Computed values

| compound | space group | system | method | remark | result | observed |
|---|---|---|---|---|---|---|
| In2SeS | P-6m2 | Cd substituting for In (next to 1 In and 3 Se), 1 in 16 | HSE06 | doubtful | theoretical largest energy gap near the Fermi level 0.886 eV; total spin moment m_s of the cell 0.500 μ_B; maximum site-projected spin moment 0.073 μ_B | - |
| Zr5Bi3As | No. 193 | Vac_Zr[0] (8-fold site), supercell of 36 atoms | r2SCAN | - | D(E) averaged from about 0.4 eV below to about 0.4 eV above E_F 0.547 states/eV per atom | - |
| δ′-LiAl3 | Pm-3m | (111) surface, 7.0 Å film | r2SCAN | - | surface energy σ 0.84 J m-2 | - |
| CsCl | No. 221 | (110) face, 14.0-Å-thick slab | LDA | - | average nearest-neighbour interatomic distance 3.411 Å; geometric slab thickness excluding atomic radii 11.17 Å; shortest interatomic distance 3.400 Å | - |
| YF3 | Pm-3m | - | SevenNet-l3i5 (machine-learned potential) | - | mean atomic volume 21.3 Å³/atom | YF3 (Pnma): volume = 11.96 Å³/atom (diffraction) |
| NbCo2 | Fd-3m | neutral Nb-on-Co antisite, 24-atom cell, Co-rich | PBEsol | - | E_form 1.43 eV | - |
| V2CrFe | No. 123 | (110) face, 4.0-Å-thick slab | PBE | doubtful | D(E) averaged from about 0.2 eV below to about 0.2 eV above E_F 1.482 states/eV per atom | - |
| ordered Mg0.4Cd0.4Zn0.2S0.6Se0.4 | No. 1 | - | PBE | doubtful: it includes the strain energy of another functional's geometry | energy of mixing ΔE_mix (reference states: Cd4ZnS3Se2 and Mg4ZnS3Se2, both in space group Imm2) 0.365 meV/atom | - |
| ordered W0.5Mo0.5Te2 | - | Br_Te (next to 2 Mo and 1 W) in a sheet, 4.17% Br doping | PBEsol | - | theoretical largest energy gap near the Fermi level 1.005 eV; theoretical occupied-unoccupied gap 0.000 eV | - |
| ZrNbC2 | No. 123 | Hf_Zr, 1 out of 8 | PET-OMat-S (machine-learned potential) | - | substitutional energy -0.20 eV | - |
| ScGa3O6 | P1 | - | PBE | - | lattice parameter along the a axis 3.110 Å; b-axis lattice constant 5.880 Å; cell parameter along the c axis 6.544 Å; density 5.249 g cm⁻³; average nearest-neighbour interatomic distance 1.928 Å; average bond length from Sc to its 4 closest atoms 2.034 Å | - |
| KLaSiS4 | No. 11 | Y_La, 1 out of 4 | PBEsol | - | substitutional energy 0.35 eV | - |
| CoNiSi2 | Pmc21 | - | MACE-MPA-0 (machine-learned potential) | - | mean atomic volume 11.9 Å³/atom | - |
| ordered ZrSn0.5Ge0.5O4 | No. 121 | - | PBEsol | - | density 6.414 g cm⁻³; average nearest-neighbour interatomic distance 1.951 Å; lattice parameter along the a axis 4.992 Å; cell parameter along the c axis 10.43 Å; average bond length from Zr to its 4 closest atoms 2.039 Å; average bond length from Sn to its 4 closest atoms 2.161 Å | - |
| orthorhombic PdSn | - | - | PBEsol | - | lattice parameter along the a axis 6.129 Å; b-axis lattice constant 3.932 Å; cell parameter along the c axis 6.300 Å; density 9.850 g cm⁻³; average nearest-neighbour interatomic distance 2.659 Å; shortest interatomic distance 2.659 Å | a = 6.13, b = 3.87, c = 6.32 Å (diffraction, on the paper's own axes) |
| ordered KBr0.5Cl0.5 | No. 123 | Vac_Cl[0], supercell of 32 atoms | PW91 | - | total spin moment m_s of the cell 0.963 μ_B; maximum site-projected spin moment 0.010 μ_B | - |
| θ-Al2O3 | No. 12 | (100) face, 5.8-Å-thick slab | optB88-vdW | doubtful: it includes the strain energy of another functional's geometry | surface energy σ 0.89 J m-2 | Al2O3 (phase not stated): mean surface energy = 0.905 J/m² (face) |
| PtNiGeSi | No. 31 | - | PBE | - | D(E) averaged from about 0.2 eV below to about 0.2 eV above E_F 0.306 states/eV per atom | - |
| LuGaO3 | No. 12 | - | PBEsol | - | E_form -2.75 eV atom⁻¹ | - |
| SrZrBi2 | No. 166 | - | PET-OMat-S (machine-learned potential) | - | bulk modulus B 46 GPa | - |
| NbWS2Te2 | No. 8 | 2D slab, 1L nanosheet | r2SCAN+D3(BJ) | - | E_form -0.56 eV atom⁻¹ | - |
| In3GaTe2Se2 | P3m1 | I substituting for Te (next to 3 Ga), 1 in 8 | PBE+D3(BJ) | - | lattice parameter along the a axis 4.135 Å; cell parameter along the c axis 16.66 Å; mean dopant–neighbour distance over the 3 closest atoms 2.877 Å; atomic volume change ΔΩ/Ω_0 1.047 % | - |
| ordered In0.5Ga0.5AlSeS2 | No. 6 | - | PBEsol | - | mean atomic volume 24.0 Å³/atom | - |
| PbSnSSe | No. 160 | (11-20) face, 8.4-Å-thick slab | HSE06@PBE | - | CBM depth below vacuum 3.34 eV | - |
| Lu2S3 | R-3c | (0001) surface, 6.0 Å film | PBEsol | - | CBM depth below vacuum 3.07 eV | - |
| Ga5Al2PAs6 | Cm | Zn substituting for Al (site 2 of 2), 1 in 6 | PBE | - | lattice parameter along the a axis 6.988 Å; b-axis lattice constant 4.034 Å; cell parameter along the c axis 23.14 Å; mean dopant–neighbour distance over the 4 closest atoms 2.460 Å; atomic volume change ΔΩ/Ω_0 -0.148 % | - |
| 1T-VS2 | - | 2D slab, 1L nanosheet | rev-vdW-DF2 | - | work function Φ 5.67 eV | - |
| ordered chalcopyrite ZnSnP2 | - | - | PBE0@PBE | - | theoretical bandgap energy 2.31 eV | band gap = 1.66 eV (298 K, direct) |
| GeSc2Te2S2 | I-4m2 | - | r2SCAN | - | theoretical bandgap energy 0.22 eV | - |
| ordered Mo0.5W0.5SSe | No. 156 | As_Se (next to 3 Mo), 1 out of 8 | PBE+D3(BJ) | - | substitutional energy 1.37 eV | - |
| PdAg3 | No. 187 | (11-20) face, 8.5-Å-thick slab | PBEsol | - | work function Φ 4.37 eV | - |
| ordered Al0.8In0.2P0.6Sb0.4 | No. 8 | - | PBE | - | E_form -0.34 eV atom⁻¹ | - |